Computed values

DFT (PBEsol) gives CdFeCr4S8 in F-43m, cubic (remark: not the ground state) a D(E) averaged from about 0.4 eV below to about 0.4 eV above E_F of 0.439 states/eV per atom, a spin polarization near the Fermi level of -25.80 % and a largest on-site spin moment of 3.186 Bohr magnetons.
DFT (PBE) gives M'-YTaO4 in P2/c, monoclinic a V/N of 12 Å^3/atom. As measured, it has a volume of 12.21 Å³/atom (diffraction).
TPSS gives L12 Ni3Fe in Pm-3m a V/N of 11 Å^3/atom. Measurements on it find a volume of 11.14 Å³/atom (diffraction).
PET-OMAD-S (machine-learned potential) predicts that alpha-ZrSi has a V/N of 17 Å^3/atom. In experiments on it, the volume is 17.41 Å³/atom (diffraction).
PET-OMAD-S (machine-learned potential) gives ordered CdSe0.5S0.5 in P4/mmm, tetragonal (remark: doubtful: it includes the strain energy of another functional's geometry) an E_f of -0.5 eV/atom.
HSEsol predicts that GdO2 in Fm-3m, cubic (at 4 gigapascals) has a largest on-site spin moment of 6.826 Bohr magnetons.
DFT (PBE) gives ordered Ta0.25Nb0.75Co2 in P-4m2, tetragonal ((001) biaxial strain, ε_∥ = -3%, ε_⊥ = 0) a D(E) averaged from about 0.4 eV below to about 0.4 eV above E_F of 1.325 states/eV per atom, a strain energy of 40.00 meV per atom and a mean in-plane stress (negative in compression) of -19.19 GPa.
DFT (PBEsol) predicts that Li2NbBiO6 in R-3, rhombohedral (+1.6% (0001) biaxial strain) has an a-axis lattice constant of 5.294 angstrom, a cell length c of 14.10 angstrom, a crystallographic density D_x of 5.994 g cm⁻³, a mean nearest-neighbour distance of 1.994 angstrom, a shortest Li–X distance (X in the first shell) of 1.981 angstrom and a longest Li bond length in the first coordination shell of 1.981 angstrom.
MACE-MPA-0 (machine-learned potential) predicts that Ba3Ti2SnO9 in Cmmm, orthorhombic ((001) biaxial strain, ε_∥ = -3%, ε_⊥ = 0) has a strain energy of 31.39 meV per atom and a mean in-plane stress (negative in compression) of -13.56 GPa.
DFT (PBEsol) gives CdZn2Sn in F-43m, cubic an a-axis lattice constant of 6.819 angstrom, a crystallographic density D_x of 7.582 g cm⁻³ and a mean nearest-neighbour distance of 2.953 angstrom.
PBE+D3(BJ) gives WSSe in P-6m2, hexagonal (+1.5% (0001) biaxial strain) a strain energy of 6.307 meV per atom and a mean in-plane stress (negative in compression) of 3.757 GPa.
rVV10 predicts that CdI2-type SnSe2 has an a-axis lattice constant of 3.935 angstrom, a cell length c of 6.045 angstrom, a crystallographic density D_x of 5.668 g cm⁻³ and a mean nearest-neighbour distance of 2.785 angstrom. As measured, it has a = 3.811, c = 6.141 Å (diffraction) and a density of 6.01 g/cm³ (trigonal).
PBE+U predicts that Co3PO4F3 in R3 has a largest on-site spin moment of 2.740 Bohr magnetons.
DFT (PBEsol) predicts that ordered W0.25Mo0.75 in P4/mmm, tetragonal (+1.5% (001) biaxial strain) has an out-of-plane strain ε_⊥ for the (001) orientation of -1.054 %.
DFT (PBE) predicts that PbSrHf2O6 in Pmm2, orthorhombic (under +0.75% shear between [010] and [100]) has a computed smallest valence-to-conduction band gap at the same k-point of 3.364 eV.
r2SCAN+D3(BJ) predicts that Al3B5N8 in P3m1 (at 1 GPa) has a V/N of 10 Å^3/atom.